First-principles data

Crystal, Space group, System, observed, Functional, Remark, Total magnetic moment per atom [Bohr magnetons per atom]
Ni3Al, P63/mmc, -, Ni3Al (Pm-3m): net moment = 0.0563 μB/atom (at a low temperature), DFT (LDA), -, 0.07
ScHfCoZn, P4mm, "(110) surface, 9.0 Å film", -, DFT-PBEsol, -, 0.00
UCoGe, Pnma, -, "saturation moment per atom = 0.01667 μB (orthorhombic TiNiSi-type, single crystal)", BEEF-vdW, -, 0.48
CoAg₂Cu₂, "I4/mmm, No. 139", -, -, DFT-PBEsol, -, 0.30
MnCo2PdNi4, P-4m2, -, -, r2SCAN-L, -, 1.19
CoAg, P-3m1, "(10-10) surface, 7.0 Å film", -, DFT-PBEsol, -, 0.86
NiRe₂O₈, "P-3m1, No. 164", "ultrathin sheet, 2-layer stack", -, rMS-RPBEl, -, 0.18
IrCo₄Ni₃, "P3m1, No. 156", -, -, DFT-HSE06, "doubtful: the cells may be in different spin or electronic states, so their differences needn't come from the stated change", 1.36
Fe₃Co₂Pd, "P4/mmm, No. 123", "(1 0 1) face, 10.4 Å thick film", -, DFT-HSE06, -, 2.30
Fe₄Pt₂Pd₂Ni, -, "(100)-oriented slab, thickness t ≈ 11 Å (ordered-cell indices), Mn substitution at the outermost Pd sites", -, DFT-r2SCAN, -, 2.04
Ti₅NbCo₄, "P4/mmm, No. 123", "(1 1 0) face, 8.3 Å thick film", -, DFT-r2SCAN, doubtful, 0.11
Gd₃Ag₃SiGe₂, "P-6, No. 174", -, -, DFT-PBEsol, -, 2.35